First-principles data

- body-centered cubic Ni: revPBE calculated energy gap 0.00 eV; vs experiment: Ni (Fm-3m): band gap = 0 eV (a metal, no gap)
- PtAg (P-6m2, #187), uniaxial strain ε = +1.5% along [0001]: PBE density of states N(E) averaged over approximately EF ± 0.2 eV 0.385 states/eV per atom, average electron speed at the Fermi level 8.908 10⁵ m/s
- BaAs2 (P6/mmm, #191): PW91 calculated energy gap 0.00 eV
- GaCrP (P-62m, #189), using the TiCrP cell parameters: PBEsol density of states N(E) averaged over approximately EF ± 0.2 eV 0.750 states/eV per atom
- SnSi11 (C2, #5), using the GeSi11 cell parameters: PBE calculated energy gap 0.46 eV
- PbZnSSe (R3m, #160): PBE calculated energy gap 0.00 eV
- alpha-quartz GeO2 (P3221), +1.5% uniaxial strain along [1-100]: WC (remark: doubtful) directionally averaged hole effective mass (harmonic mean) 8.117 m0
- TiHf2Si6 (C222): PET-OMat-S (machine-learned potential) mean atomic volume 15.6 Å³ per atom
- ZnCr2O4 (I41/amd, #141): PBEsol effective mass of electrons 0.91 m0
- SnWO5 (Pm, #6): PET-OMAD-S (machine-learned potential) (remark: without LO-TO splitting) highest optical phonon frequency at Γ 873 1/cm
- HfTa3C4 (C2/m, #12), (100) plane strained biaxially by -1%: r2SCAN density of states N(E) averaged over approximately EF ± 0.2 eV 0.267 states/eV per atom, strain energy per atom 4.769 meV per atom, average in-plane stress (tensile positive) -6.749 GPa
- HfMoN2 (P-3m1, #164), under uniaxial strain of +2.25% in the [1-100] direction, other dimensions fixed: SCAN calculated energy gap 0.00 eV
- rock-salt CuCl: GFN1-xTB (tight binding) mean atomic volume 16.7 Å³ per atom; vs experiment: CuCl (P63mc): volume = 21.25 Å³/atom (diffraction)
- TaNbN2 (P-6m2): r2SCAN mean atomic volume 10.6 Å³ per atom
- ordered W0.5Mo0.5S2 (P-6m2, #187), (0001) plane strained biaxially by -1.5%: optB88-vdW calculated minimum direct energy gap 1.731 eV; vs experiment: unstrained W0.5Mo0.5S2 (alloy, P63/mmc): smallest direct gap = 1.86 eV (300 K, A exciton transition energy, exciton binding not added)
- ordered Sn0.5Si0.5O2 (P2, #3), ε_biax = +1.6% in the (100) plane, all other strains zero: HSE06 calculated minimum direct energy gap 3.968 eV
- Ti3NbN4 (Pm-3m, #221): PBE density of states N(E) averaged over approximately EF ± 0.2 eV 0.445 states/eV per atom, arithmetic mean of the Voigt and Reuss shear moduli 189.4 GPa, E_Hill 465.4 GPa, second-order elastic constant C11 645.6 GPa, second-order elastic constant C12 105.4 GPa, second-order elastic constant C44 148.9 GPa
- W3SiC4 (P-43m): PET-OMat-S (machine-learned potential) formation energy per atom 0.47 eV atom⁻¹
- InSbSe3, 2D sheet: PBEsol unit cell dimension a 3.988 Å, ⟨dNN⟩ 2.755 Å, thickness d from the bottommost to the topmost atom 6.526 Å
- IrPt3Si4 (Pm, #6): PBEsol density of states N(E) averaged over approximately EF ± 0.2 eV 0.229 states/eV per atom
- Ga2InN3 (R3, #146), uniaxial strain ε = -0.8% along [0001]: r2SCAN unit cell dimension a 5.743 Å, cell parameter along the c axis 16.02 Å, mass density 6.451 g/cc, ⟨dNN⟩ 1.976 Å, minimum first-shell distance around Ga 1.920 Å, distance from Ga to its farthest first-shell neighbor 2.021 Å
- WMoN3F3 (Cm, #8), (100) plane strained biaxially by -2.4%: PET-OMat-S (machine-learned potential) strain energy per atom 13.46 meV per atom, average in-plane stress (tensile positive) -6.037 GPa
- HfWO4 (Pmn21, #31): r2SCAN density of states N(E) averaged over approximately EF ± 0.4 eV 0.351 states/eV per atom
- ordered Ta0.5Nb0.5P (Imm2, #44), (001) plane strained biaxially by +1.6%: PBE mean atomic volume 16.2 Å³ per atom